First-principles data

diamond cubic silicon by r2SCAN, quasi-harmonic to first order -> coefficient of linear thermal expansion parallel to c at 300 K from DFT with the r2SCAN functional 2.9 ppm/°C; vs expt.: linear thermal expansion coefficient 2.6 10⁻⁶/K (300 K)
CuLuO2 in R-3m, #166 by r2SCAN, quasi-harmonic to first order -> coefficient of linear thermal expansion parallel to c at 300 K from DFT with the r2SCAN functional -1.2 ppm/°C
orthorhombic perovskite barium cerate in Pnma, #62 by r2SCAN, quasi-harmonic to first order -> coefficient of linear thermal expansion parallel to c at 300 K from DFT with the r2SCAN functional 9.9 ppm/°C; vs expt.: linear thermal expansion coefficient 11.2 10⁻⁶/K (perovskite, 298 to 1273 K, reducing conditions, dilatometry)